Calculations on 1T-PtS2 (space group P-3m1) with SCAN yield a formation energy of -0.53 eV/atom. Measurements on it find a formation enthalpy of -26.64 kcal/mol (298 K). Calculations on α-AuTi with revPBE+D3 yield a formation energy of -0.45 eV/atom. Calculations on monoclinic mercurous sulfate (Hg₂SO₄) (space group P2/c, No. 13) with rev-vdW-DF2 yield a formation energy of -0.98 eV/atom. When Hg2SO4 (P2/c) is measured, the formation enthalpy is -743.1 kJ/mol (monoclinic, 298 K). With MACE-MPA-0 (a learned potential that was trained on PBE), at its own relaxed structure and not DFT's, we obtain for FeSi-type GaPd a formation energy of -0.67 eV/atom. Measurements on it find a formation enthalpy of -143.2 kJ/mol (powder, direct synthesis calorimetry). Calculations on ZnSnSb2 (space group I-42d) with PBE0 yield a formation energy of -0.13 eV/atom. With PBE, we obtain for cadmium ferrite (CdFe₂O₄) a formation energy of -1.14 eV/atom. In the lab, it shows a formation enthalpy of -1065 kJ/mol (298 K). With MS2, we obtain for La3CuGeSe7 (space group P63) a formation energy of -1.50 eV/atom. Calculations on Magnéli phase violet tungsten oxide with revPBE+D3 yield a formation energy of -1.98 eV/atom. In the lab, W18O49 (P2/m) shows a formation enthalpy of -13800 kJ/mol (monoclinic). Calculations on wolframite-type MnMoO4 (space group P2/c) with r2SCAN+rVV10 yield a formation energy of -2.20 eV/atom. When MnMoO4 (monoclinic, C2/m) is measured, the formation enthalpy is -1191.6 kJ/mol (298 K). With MACE-MPA-0 (a learned potential that was trained on PBE), at its own relaxed structure and not DFT's, we obtain for D023 zirconium trialuminide a formation energy of -0.48 eV/atom. When it is measured, the formation enthalpy is -206 kJ/mol (at 298 K, by solution calorimetry). With HSE06, we obtain for tetragonal sodium indium telluride NaInTe₂ (space group I4/mcm, No. 140) a formation energy of -0.71 eV/atom. Calculations on CrB-type NiPr with PBEsol yield a formation energy of -0.25 eV/atom. In the lab, it shows a formation enthalpy of -56.2 kJ/mol (298 K, high temperature calorimetry). With r2SCAN+D4, we obtain for chalcopyrite cadmium germanium phosphide a formation energy of -0.17 eV/atom. In the lab, it shows a formation enthalpy of -97.2 kJ/mol. With MS2, we obtain for orthorhombic strontium thiogallate (SrGa₂S₄) (space group Fddd, No. 70) a formation energy of -1.27 eV/atom. With BEEF-vdW, we obtain for Aurivillius-phase strontium bismuth niobate (space group Cmc2₁, No. 36) a formation energy of -2.32 eV/atom. Calculations on cubic perovskite calcium titanate with r2SCAN yield a formation energy of -3.38 eV/atom. As measured, CaTiO3 (perovskite, Pnma) has a formation enthalpy of -3.44 eV/atom (298 K). Calculations on B1 cadmium oxide with LDA yield a formation energy of -1.25 eV/atom. As measured, it has a formation enthalpy of -61.7 kcal/mol (monteponite, 298 K). Calculations on L21 AlHfNi₂ with vdW-DF-cx yield a formation energy of -0.65 eV/atom. In experiments on it, the formation enthalpy is -232.8 kJ/mol (high-temperature direct synthesis calorimetry). Calculations on β-HfB₂O₅ with r2SCAN+D3 yield a formation energy of -3.07 eV/atom. Calculations on GaBr3 (space group P21/c) with PET-OMat (a learned potential that was trained on PBE), at its own relaxed structure and not DFT's yield a formation energy of -0.84 eV/atom. When GaBr3 (phase not stated) is measured, the formation enthalpy is -386.6 kJ/mol (298 K). Calculations on CrB-type scandium monosilicide with PBE yield a formation energy of -0.84 eV/atom. Calculations on TaFe2 (space group P63/mmc) with r2SCAN, corrected for spin-orbit coupling yield a formation energy of -0.09 eV/atom. When it is measured, the formation enthalpy is -57.8 kJ/mol. Calculations on rhombohedral tin arsenide Sn₄As₃ (space group R3̄m, No. 166) with optB88-vdW yield a formation energy of -0.10 eV/atom. Calculations on tetragonal barium terbium niobium oxide Ba₂TbNbO₆ (space group I4/m, No. 87) with HSEsol yield a formation energy of -3.29 eV/atom. Calculations on orthorhombic barium disilicate (BaSi₂O₅) (space group Pnma, No. 62) with LDA yield a formation energy of -3.25 eV/atom. In experiments on BaSi2O5 (Pnma), the formation enthalpy is -2553 kJ/mol (298 K, calorimetry). With revPBE, we obtain for chalcopyrite AgAlSe2 (space group I-42d) a formation energy of -0.60 eV/atom. With BEEF-vdW, we obtain for C15 LaRu2 (space group Fd-3m) a formation energy of -0.14 eV/atom. With PBE+D3, we obtain for Ti2Ag (space group I4/mmm) a formation energy of -0.06 eV/atom. As measured, it has a formation enthalpy of -6.901 kJ/mol, or -0.02384 eV/atom (powder, direct synthesis calorimetry). With PBEsol, we obtain for orthorhombic rubidium copper vanadium sulfide Rb₂CuVS₄ (space group Fddd, No. 70) a formation energy of -1.04 eV/atom. With PET-OMATPES (a learned potential that was trained on r2SCAN), at its own relaxed structure and not DFT's, we obtain for rock-salt calcium sulfide a formation energy of -2.44 eV/atom. In experiments on it, the formation enthalpy is -113.8 kcal/mol, or -2.467 eV/atom (298 K). Calculations on trigonal strontium manganese arsenide SrMn₂As₂ (space group P3̄m1, No. 164) with rVV10 yield a formation energy of -0.51 eV/atom. Calculations on orthorhombic Ag2SO4 (space group Fddd) with PBE yield a formation energy of -0.83 eV/atom. In experiments on it, the formation enthalpy is -715 kJ/mol (orthorhombic, 298 K).